| formula | symmetry | method | estimated lowest 4f→5d absorption energy of Ce³⁺ [eV] |
|---|---|---|---|
| monoclinic Li$_{2}$Ca$_{3}$Mg$_{2}$Al$_{2}$N$_{6}$ | #14 | r2SCAN+U ΔSCF, scaled to measurement | 1.69 |
| rhombohedral Y$_{2}$(SO$_{4}$)$_{3}$ | #167 | PBEsol ΔSCF, scaled to measurement | 4.19 |